Calculated properties

With r2SCAN, we obtain for monoclinic LiBS₂O₈ [Pc] an atomic volume of 12.7 A^3/atom.
With LDA, we obtain for rhombohedral Y₃Mn₂Se₂ [R3̄m] a ρ_calc of 6.35 g/cm^3 and a N(EF) of 0.48 per eV per atom.
Calculations on zinc orthosilicate-III with HSE06 yield an atomic volume of 12.6 A^3/atom. Experimentally, Zn2SiO4 (R-3) has a volume of 12.46 Å³/atom (diffraction).
With r2SCAN, we obtain for monoclinic Os₂SbAsTe₂ [P2₁] an atomic volume of 21.4 A^3/atom.
Calculations on orthorhombic UPtSb [Imm2] with PBE yield a magnetic moment of 0.00 μB per atom.
Calculations on TaBr4 [C2/m] with HSE06 yield a calculated lowest direct bandgap of 1.89 eV.
Calculations on PbV3O6(PO4) [Pna21] with r2SCAN+U yield a calculated lowest direct bandgap of 1.16 eV.
Calculations on O1-CoO2 [P-3m1] with r2SCAN yield a ρ_calc of 4.92 g/cm^3 and an E_coh of 4.47 eV/atom.
Calculations on rhombohedral Ba₂Mg(BO₃)₂ [R3̄m] with PBE yield a ρ_calc of 4.90 g/cm^3, a formation energy with respect to competing phases of -8 meV/atom and an E_coh of 6.08 eV/atom.
With HSE06, we obtain for rhombohedral CaGeF₆ [R3̄] a calculated VBM–CBM gap of 8.83 eV.
With r2SCAN, we obtain for LaCd2 [P6/mmm] a formation enthalpy of -0.42 eV/atom.
With r2SCAN+U fit to orders, we obtain for BaSrVO4 [P4/nmm] (transition: Néel) a mean-field Néel temperature T_N from energy mapping of 206 K, a Weiss constant from a fit to ordered spin states of -238 K, a spin-wave bandwidth from exchange constants fitted to magnetic orderings of 107 meV and a magnon speed from a fit to the energies of magnetic configurations of 45.2 km/s.
With r2SCAN, we obtain for hexagonal HfMn₆Sn₆ [P6/mmm] a ρ_calc of 8.35 g/cm^3, a formation energy with respect to competing phases of 13 meV/atom, an E_coh of 3.58 eV/atom and a N(EF) of 0.77 per eV per atom.
Calculations on Fe2SiSe4 [Pnma] with a study of an altermagnet's splitting in HSE06 (with r2SCAN's k-mesh correction) (remark: from a coarse k-mesh) yield an average altermagnetic spin splitting (HSE06) of 0.024 eV.
With PBE, we obtain for monoclinic TlLu₂SCl₅ [P2/c] (spin polarization neglected) a ρ_calc of 4.39 g/cm^3 and an E_coh of 4.25 eV/atom.
Calculations on tetragonal Ba₃CuO₅ [I4/mcm] with r2SCAN yield an atomic volume of 17.1 A^3/atom.
With HSE06, we obtain for orthorhombic BaCaGe [Pnma] a calculated VBM–CBM gap of 0.67 eV.
With r2SCAN, we obtain for hexagonal Ta₂V₃Co [P6₃/mmc] an atomic volume of 14.3 A^3/atom.
Calculations on Li2ZnSiS4 [Pc] with HSE06 yield a calculated lowest direct bandgap of 4.68 eV.
Calculations on cubic lithium iodide with r2SCAN yield a calculated VBM–CBM gap of 5.00 eV. In the lab, it shows an optical gap of 5.94 eV (lowest exciton peak).
With diffusion Monte Carlo on cohesion (with LDA's fixed nodes, against r2SCAN+rVV10), we obtain for orthorhombic cesium thioantimonate(V) [Pnma] a diffusion Monte Carlo correction to the cohesive energy of -0.07 eV/atom.
With HSEsol, we obtain for hexagonal KHgAs [P6₃/mmc] a magnetic moment of 0.00 μB per atom.
With r2SCAN, we obtain for orthorhombic HfWIr₂Si₂ [Pmn2₁] a formation enthalpy of -0.79 eV/atom.
Calculations on tetragonal Cs₄PdPb₄ [I4̄] with HSE06 yield a calculated VBM–CBM gap of 0.60 eV.
Calculations on Li3LaO [Cmcm] with r2SCAN yield a magnetic moment of 0.00 μB per atom.
Calculations on orthorhombic CsAlGeSi₄ [Ama2] with HSE06 yield a calculated VBM–CBM gap of 0.00 eV.
Calculations on tetragonal YCuSb₂ [P4/nmm] with r2SCAN yield a formation enthalpy of -0.70 eV/atom.
With r2SCAN+rVV10, we obtain for rhombohedral InZrTe₂ [R3̄m] a ρ_calc of 6.60 g/cm^3, an E_coh of 4.10 eV/atom and a N(EF) of 0.593 per eV per atom.
With r2SCAN+U, we obtain for Sr3Co2O6 [C2/c] a formation enthalpy of -2.27 eV/atom.
Calculations on rhombohedral NiGeF₆ [R3̄] with r2SCAN+U fit to orders yield a spin-wave bandwidth from exchange constants fitted to magnetic orderings of 1 meV, a Weiss constant from a fit to ordered spin states of -4 K, a magnon speed from a fit to the energies of magnetic configurations of 0.6 km/s and a mean-field Néel temperature T_N from energy mapping of 3 K.
Calculations on tetragonal AgCd₂GaTe₄ [I4̄2m] with r2SCAN yield a ρ_calc of 5.76 g/cm^3, a formation energy with respect to competing phases of 5 meV/atom and an E_coh of 2.56 eV/atom.
Calculations on AgHg2Xe2I5 [P1] with HSE06 yield a calculated lowest direct bandgap of 2.38 eV.